formula  symmetry  system  method  remark  result  measured
SrPt$_{2}$AlGe  P4/nmm  lattice fixed to that of SrPt$_{2}$SnGe  HLE17  -  density of states within about 0.2 eV of the Fermi energy 0.518 states/eV per atom  -
LaCuGa$_{3}$  I4mm  +1% strain applied along the [110] axis  WC  -  density of states within about 0.2 eV of the Fermi energy 0.324 states/eV per atom; E$_{strained}$ − E$_{unstrained}$ 0.646 meV/atom; uniaxial stress (+ tensile, − compressive) 1.046 GPa  -
Ba$_{2}$FePbO$_{6}$  Fm-3m  under 12 GPa  PBEsol+U  not the ground state  density of states within about 0.2 eV of the Fermi energy 0.120 states/eV per atom; DOS spin polarization near E$_{F}$ 98.43 %; maximum local spin moment 3.628 μ_B  -
KPtH$_{3}$  P6$_{3}$/mmc  lattice fixed to that of KPdH$_{3}$  DFT (PBEsol)  doubtful  density of states within about 0.2 eV of the Fermi energy 0.084 states/eV per atom  -
Sc4Bi3Se  Cmmm  at 1.5 GPa  mBEEF  -  density of states within about 0.2 eV of the Fermi energy 0.350 states/eV per atom  -
Sc$_{2}$TaMn$_{3}$  P4/mmm  -  DFT (r2SCAN)  -  density of states within about 0.2 eV of the Fermi energy 1.203 states/eV per atom; DOS spin polarization near E$_{F}$ -42.33 %  -
ScZrNi4Al2  P-6m2  -  HSEsol  -  density of states within about 0.2 eV of the Fermi energy 0.587 states/eV per atom; Voigt–Reuss–Hill shear modulus 49.22 GPa; Hill-averaged Young's modulus 133.2 GPa; C$_{11}$ 229.9 GPa; C$_{12}$ 124.4 GPa; C$_{13}$ 109.8 GPa  -
Sc$_{4}$Fe  I4/m  +3% strain applied along the [001] axis  DFT (r2SCAN)  -  density of states within about 0.2 eV of the Fermi energy 0.952 states/eV per atom; E$_{strained}$ − E$_{unstrained}$ 7.317 meV/atom; uniaxial stress (+ tensile, − compressive) 3.478 GPa  -
AuCu$_{3}$Sn$_{4}$  P-3m1  -  DFT (r2SCAN)  -  density of states within about 0.2 eV of the Fermi energy 0.311 states/eV per atom  -
Cr$_{3}$Ir  Pm-3n  -  optB88-vdW  -  density of states within about 0.2 eV of the Fermi energy 1.500 states/eV per atom  -
CrCo  Pnma  under 5 GPa  DFT (r2SCAN)  -  density of states within about 0.2 eV of the Fermi energy 1.114 states/eV per atom  -
orthorhombic MoB  -  +1% (100) biaxial strain, out-of-plane dimension fixed  hybrid DFT (HSE06)  -  density of states within about 0.2 eV of the Fermi energy 0.349 states/eV per atom; mean Fermi velocity ⟨v$_{F}$⟩ 7.206 10⁵ m/s; E$_{strained}$ − E$_{unstrained}$ 5.061 meV/atom; direction-averaged in-plane stress σ$_{ip}$ (positive for tension) 7.839 GPa  -
Fe$_{3}$S$_{4}$  C2/m  lattice fixed to that of Fe$_{3}$Se$_{4}$  r2SCAN+rVV10  -  density of states within about 0.2 eV of the Fermi energy 0.648 states/eV per atom; DOS spin polarization near E$_{F}$ -3.27 %; maximum local spin moment 2.376 μ_B  unstrained Fe3S4 (Fd-3m): ordered moment 3 μB (for Fe, 10 K, neutron powder diffraction)
Sn$_{3}$S$_{4}$Te$_{2}$  P3m1  -  rev-vdW-DF2  -  density of states within about 0.2 eV of the Fermi energy 0.334 states/eV per atom  -
Ba$_{4}$AsS$_{3}$  Pm-3m  (111) in-plane biaxial strain of +3.6%  DFT-LDA  -  density of states within about 0.2 eV of the Fermi energy 0.567 states/eV per atom  -
CrFeIr$_{2}$  Pmmm  (001) in-plane biaxial strain of +2%  HISS  -  density of states within about 0.2 eV of the Fermi energy 0.466 states/eV per atom; DOS spin polarization near E$_{F}$ -5.60 %  -
MnGaAl3  Imma  +0.75% biaxial strain in the (001) plane  optPBE-vdW  -  density of states within about 0.2 eV of the Fermi energy 0.421 states/eV per atom; DOS spin polarization near E$_{F}$ -1.21 %; maximum local spin moment 0.635 μ_B  -
CoIr$_{2}$Ge$_{4}$  C2/m  -  AM05  -  density of states within about 0.2 eV of the Fermi energy 0.429 states/eV per atom; DOS spin polarization near E$_{F}$ -14.67 %; maximum local spin moment 0.394 μ_B  -
Hf$_{5}$Ir  C2/m  -  OFR2  -  density of states within about 0.2 eV of the Fermi energy 1.053 states/eV per atom  -
Sc$_{4}$AgCu$_{2}$Zn  R-3m  -  DFT (r2SCAN)  -  density of states within about 0.2 eV of the Fermi energy 0.668 states/eV per atom; Voigt–Reuss–Hill shear modulus 41.23 GPa; Hill-averaged Young's modulus 107.3 GPa; C$_{11}$ 153.8 GPa; C$_{12}$ 63.26 GPa; C$_{13}$ 54.58 GPa  -
Mn$_{5}$In  Cmmm  -  DFT (r2SCAN)  doubtful: it relaxed to a cell whose proportions differ from the given one's by over 8%  density of states within about 0.2 eV of the Fermi energy 0.515 states/eV per atom; DOS spin polarization near E$_{F}$ -23.97 %; maximum local spin moment 4.098 μ_B  -
Cu$_{5}$Ir  P4/mmm  -  DFT-LDA  -  density of states within about 0.2 eV of the Fermi energy 0.642 states/eV per atom  -
BaCoO$_{2}$H  P4/mmm  -  WC  -  density of states within about 0.2 eV of the Fermi energy 0.588 states/eV per atom; DOS spin polarization near E$_{F}$ -61.75 %; maximum local spin moment 1.557 μ_B  -
W3Pt  Pm-3n  +2% biaxial strain in the (001) plane, other dimensions held  DFT (r2SCAN)  -  density of states within about 0.2 eV of the Fermi energy 0.916 states/eV per atom; E$_{strained}$ − E$_{unstrained}$ 28.64 meV/atom; direction-averaged in-plane stress σ$_{ip}$ (positive for tension) 13.89 GPa  -
GdNb2Al4  I4/mmm  -  HISS  -  density of states within about 0.2 eV of the Fermi energy 0.419 states/eV per atom; DOS spin polarization near E$_{F}$ -11.87 %; maximum local spin moment 7.112 μ_B  -
NbSnPtTe$_{6}$  R3  -  hybrid DFT (HSE06)  -  density of states within about 0.2 eV of the Fermi energy 0.372 states/eV per atom  -
Co3Fe3Cu2  Cmmm  -  DFT (PBEsol)  -  density of states within about 0.2 eV of the Fermi energy 0.749 states/eV per atom; DOS spin polarization near E$_{F}$ -41.54 %; maximum local spin moment 2.592 μ_B  -
TaWMoS$_{6}$  Cm  (001) in-plane biaxial strain of +2%  r2SCAN+D3(BJ)  -  density of states within about 0.2 eV of the Fermi energy 0.283 states/eV per atom; E$_{strained}$ − E$_{unstrained}$ 5.792 meV/atom; direction-averaged in-plane stress σ$_{ip}$ (positive for tension) 2.585 GPa  -
SrLi$_{2}$Pd  Cmcm  lattice fixed to that of SrMg$_{2}$Pd  DFT (r2SCAN)  -  density of states within about 0.2 eV of the Fermi energy 0.365 states/eV per atom  -
Cs$_{2}$NaZnF$_{6}$  Fm-3m  (111) in-plane biaxial strain of +1%  HSE03+SOC  doubtful: the average over energy may be far from the value at the Fermi level itself, and can even change the other way  density of states within about 0.2 eV of the Fermi energy 0.875 states/eV per atom  -
CaLu$_{3}$Se$_{4}$  Cmmm  -  optB88-vdW  -  density of states within about 0.2 eV of the Fermi energy 0.435 states/eV per atom; Voigt–Reuss–Hill shear modulus 37.39 GPa; Hill-averaged Young's modulus 96.77 GPa; isotropic Poisson ratio (VRH) 0.294; polycrystalline P-wave velocity 4.013 km s⁻¹; v$_{t}$ (polycrystal) 2.168 km s⁻¹  -
Ti3Ag3Co2  R-3m  on the lattice of Ti3Ag3Pt2  DFT (r2SCAN)  -  density of states within about 0.2 eV of the Fermi energy 1.020 states/eV per atom; DOS spin polarization near E$_{F}$ 0.22 %; maximum local spin moment 1.893 μ_B  -